{"compound": "zirconium tetrachloride", "space_group": "P2/c", "system": "+2.4% biaxial strain parallel to (010)", "method": "PBE+D3(BJ)", "remark": "without LO-TO splitting", "highest zone-center phonon frequency [cm⁻¹]": 393}
{"compound": "ZB indium phosphide", "system": "-1% axial strain in the [110] direction", "method": "Vashishta (force field)", "lowest optical phonon at the zone centre (negative if imaginary) [cm⁻¹]": 322.1}
{"compound": "Co₅Rh", "space_group": "Pmm2", "method": "r²SCAN", "formation energy [eV per atom]": 0.01}
{"compound": "MoSSe", "system": "two-dimensional (2D) nanosheet, +4.8% in-plane biaxial strain", "method": "HSE06@PBE", "calculated band gap [eV]": 1.37}
{"compound": "KCuH₃", "space_group": "I4/mcm", "system": "+1.5% biaxial strain parallel to (001)", "method": "PET-OMAD-S (machine-learned potential)", "energy relative to the unstrained cell [meV/atom]": 0.819, "mean in-plane stress, positive in tension [GPa]": 0.763}
{"compound": "wurtzite aluminum antimonide", "method": "PBE", "volume [Å³ per atom]": 30.1, "expt.": "AlSb (F-43m): volume 28.86 Å³/atom (diffraction)"}
{"compound": "B2 AuCd", "space_group": "Pm-3m", "system": "-0.5% biaxial strain in the (110) plane", "method": "r²SCAN", "volume [Å³ per atom]": 18.8, "expt.": "unstrained AuCd (Pm-3m): volume 18.30 Å³/atom (diffraction)"}
{"compound": "Y₂CoO₄", "space_group": "I4/mmm", "method": "PBE", "density [g/cm³]": 5.992, "mean distance to the nearest neighbour [Å]": 2.039, "lattice constant a [Å]": 3.722, "lattice constant c [Å]": 12.03, "mean distance from the Y site to its 9 nearest neighbours [Å]": 2.540}
{"compound": "GaAlSb₂", "space_group": "C2/m", "system": "+1% biaxial strain parallel to (001)", "method": "PET-OMAD-S (machine-learned potential)", "energy relative to the unstrained cell [meV/atom]": 0.967, "mean in-plane stress, positive in tension [GPa]": 0.704}
{"compound": "SrZn2Ge2", "space_group": "I4/mmm", "system": "+1% biaxial strain in the (001) plane", "method": "SevenNet-0 (machine-learned potential)", "energy relative to the unstrained cell [meV/atom]": 0.632, "mean in-plane stress, positive in tension [GPa]": 0.474}
{"compound": "AlZn", "space_group": "P4/mmm", "method": "LDA", "formation energy [eV per atom]": 0.09}
{"compound": "InBNSb", "space_group": "P3m1", "method": "PBE+D3(BJ)", "shear modulus (Hill average) [GPa]": 45.27, "Young's modulus (Hill average) [GPa]": 116.6, "elastic constant C11 [GPa]": 166.8, "elastic constant C12 [GPa]": 66.07, "elastic constant C13 [GPa]": 33.61, "elastic constant C33 [GPa]": 224.0}